Computed values

Zr-Ta-Al-Ir compound Zr$_{3}$Ta$_{3}$AlIr (R3, rhombohedral), 1/1 SL / GGA-PBEsol / average volume per atom: 18.1 Å^3/atom
magnesium zinc carbide MgZnC$_{3}$ (P2/c, monoclinic), 2/2 SL / HSE / average volume per atom: 12.4 Å^3/atom
Mg-Y compound Mg$_{5}$Y (Cmmm, orthorhombic) / PET-OMat-S (machine-learned potential) / average volume per atom: 24.5 Å^3/atom
In$_{2}$Ga$_{2}$P$_{2}$AsSb (C2, monoclinic), 1/1 SL / HSE / average volume per atom: 25.4 Å^3/atom
ordered Sn$_{0.5}$Si$_{0.5}$O$_{2}$ (I4$_{1}$/a, tetragonal) / MACE-MPA-0+D3(BJ) (machine-learned potential) / average volume per atom: 9.9 Å^3/atom
Ni$_{2}$TeSe$_{3}$S$_{3}$ (P-31m, trigonal), 2/2 SL / GGA-PBEsol / average volume per atom: 18.0 Å^3/atom
chromium nickel boride Cr$_{2}$NiB$_{2}$ (Immm, orthorhombic) / r²SCAN / average volume per atom: 8.7 Å^3/atom
USbTe (P4/nmm, tetragonal) / GGA-PBEsol / average volume per atom: 26.5 Å^3/atom [lab value: volume = 28.15 Å³/atom (diffraction)]
Mg2PN3 (Cmc21) / HSE / average volume per atom: 10.7 Å^3/atom [lab value: volume = 10.87 Å³/atom (diffraction)]
Pt-Cu compound PtCu$_{3}$ (I4/mmm, tetragonal) / r²SCAN / average volume per atom: 12.5 Å^3/atom
iron gallium germanide Fe$_{2}$GaGe (Fm-3m, cubic) / MACE-MPA-0 (machine-learned potential) / average volume per atom: 12.1 Å^3/atom
La-Ce-Pt compound LaCePt$_{8}$ (P4/mmm, tetragonal), 1/1 SL / LDA+SOC / average volume per atom: 17.9 Å^3/atom